Crystal, Symmetry, System, Method, Remark, Result, measured
CsCl-type RhIn, -, -, GGA-PBEsol, -, ρ 11.13 g/cc; average nearest-neighbor distance 2.763 Å; unit-cell edge length a 3.190 Å; mean distance d_avg of the 8 nearest atoms from the Rh site 2.763 Å, a = 3.196 Å
calcium fluoride, Fm-3m, "(001) biaxial strain, ε = +4.5%", GGA-PBEsol, without LO-TO splitting, highest optical phonon frequency at Γ 328 cm-1, "unstrained CaF2 (fluorite, Fm-3m): highest zone-centre phonon = 323 cm⁻¹ (single crystal, 300 K, Raman spectroscopy)"